compound & space group & theory & remark & volume per atom [Å³ per atom] & lab value \\
\hline
monoclinic Ag₂Ga₂SSe₃ & #5 & SevenNet-l3i5 (machine-learned potential) & - & 24.9 & - \\
hexagonal K3Bi & P63/mmc & PET-OMAD-S (machine-learned potential) & - & 44.0 & volume = 45.17 Å³/atom (diffraction) \\
Ca2HfPbO6 & P21/c & DFT (r2SCAN) & - & 13.1 & - \\
orthorhombic Sr₄Cu₃NiGe₂Si₂ & #42 & optPBE-vdW & - & 22.3 & - \\
Nb4AuAlC2 & P-6m2 & PET-OMat-S (machine-learned potential) & - & 15.1 & - \\
orthorhombic SrO₄Cl₂ & #68 & rev-vdW-DF2 & - & 15.8 & volume = 16.28 Å³/atom (293 K, diffraction) \\
trigonal platinum monoboride & #164 & SevenNet-0 (machine-learned potential) & doubtful: it relaxed to a cell whose proportions differ from the given one's by over 8% & 11.5 & PtB (P63/mmc): volume = 9.91 Å³/atom (diffraction) \\
tetragonal Zr₄AgZn & #123 & DFT (r2SCAN) & - & 20.8 & - \\
CoNi2 & I41/amd & MEAM (force field) & - & 11.0 & - \\
CsRbTe3 & Cmc21 & DFT (PBEsol) & - & 40.9 & - \\
orthorhombic Ir₇Al & #71 & DFT (r2SCAN) & - & 14.1 & - \\
orthorhombic In₂GaAsSb₂ & #22 & DFT (PBEsol) & - & 24.0 & - \\
Zr3TiPd12 & P-3m1 & r2SCAN+SOC & - & 15.7 & - \\
PrRh2Si2 & I4/mmm & SevenNet-l3i5 (machine-learned potential) & - & 17.4 & - \\
Cd5ZnS4TeSe & Pm & Stillinger-Weber (force field) & - & 25.8 & - \\
La4Br5Cl & C2/m & DFT (PBEsol) & - & 30.0 & - \\